Computed values

formula	symmetry	case	theory	remark	result	lab value
Ba1 F4 Ni1	No. 36	-	TPSS	-	largest local magnetic moment (spin contribution) 1.719 μ_B	ordered moment 1.96 μB (for Ni, 4.2 K, powder neutron diffraction)
Ge1 Sb2 Se4	-	Cl<sub>Se</sub> (next to 3 Ge) in a sheet, 1 in every 16 substituted	PBEsol	doubtful	total magnetic moment per cell 0.310 μ_B; largest local magnetic moment (spin contribution) 0.011 μ_B	-
CsRb3As4O8	Pm	-	PBE+D3(BJ)	-	enthalpy of mixing ΔH<sub>mix</sub> from the Pbcm end members RbAsO<sub>2</sub> and CsAsO<sub>2</sub> 4.355 meV per atom	-
BaGeO3	P212121	-	LAK	-	calculated minimum vertical band gap 4.455 eV	-
Fe2CoNi	Pmm2	Al substituting for Ni (next to 3 Co, 8 Fe and 1 Ni), 1 in 6	PBEsol	-	a-axis lattice constant 3.526 angstrom; unit-cell parameter b 4.942 angstrom; unit cell dimension c 7.445 angstrom; doped-site bond distance d<sub>avg</sub>, averaged over the 12 nearest neighbours 2.513 angstrom; volumetric strain based on volume per atom 0.309 %	-
Ge1 Si1 Ti1	No. 15	-	r2SCAN	doubtful: it includes the strain energy of another functional's geometry	formation enthalpy -0.4 eV atom⁻¹	-
Al2 Ga1 Li3 O6	No. 12	(010) surface, thickness t = 8.5 Å	HSE06@PBE	-	calculated minimum vertical band gap 5.121 eV	-
In3 P2 Sb1	No. 156	(11-20) surface, thickness t = 6.6 Å	HSE06	-	ionisation energy 5.4 eV	-
Ti4Fe3Co	Im-3m	-	EAM (force field)	-	mean atomic volume 14 Å³/atom	-
ordered Hg<sub>0.5</sub>Zn<sub>0.5</sub>Te	No. 115	neutral V<sub>Zn</sub>, 32-atom cell, chemical potentials of the pure elements	PBE	doubtful	formation enthalpy 1.8 eV	-
Te4 Ti1 V1	No. 10	two-dimensional crystal, thickness 1 layer	LDA	-	total magnetic moment per atom 0.2 Bohr magnetons per atom	-
GeSi2	C2/c	(001) surface, 16.2 Å film, hydrogen-capped	PBE	-	electron affinity 3.8 eV	-